Formula & Space group & Method & Result & observed \\
\hline
nickel & No. 225 & PBE & elastic stiffness c12 161.4 GPa; elastic stiffness c44 131.8 GPa; maximum site-projected spin moment 0.656 μ_B & C12 147.3 GPa (fcc), C44 118 GPa (fcc, single crystal), ordered moment 0.6 μB (fcc, for Ni, 0 K, neutron diffraction) \\
fcc cobalt & - & PBEsol & elastic stiffness c12 201.2 GPa; elastic stiffness c44 167.5 GPa; maximum site-projected spin moment 1.586 μ_B; Voigt-Reuss-Hill Poisson ratio ν$_{VRH}$ 0.295; aggregate compressional wave velocity V$_{P}$ 6.551 km s⁻¹; v$_{t}$ (polycrystal) 3.535 km s⁻¹ & C12 160 GPa (298 K), C44 92 GPa (298 K), Poisson's ratio 0.337 (β (fcc), 298 K); Co (P63/mmc): longitudinal speed of sound 5.88 km/s (293 K), transverse speed of sound 3000 m/s; Co (cubic close-packed (fcc), nanocrystalline, Fm-3m): ordered moment 1.8 μB (film, 21.6 nm, for Co, 300 K, SQUID magnetometry) \\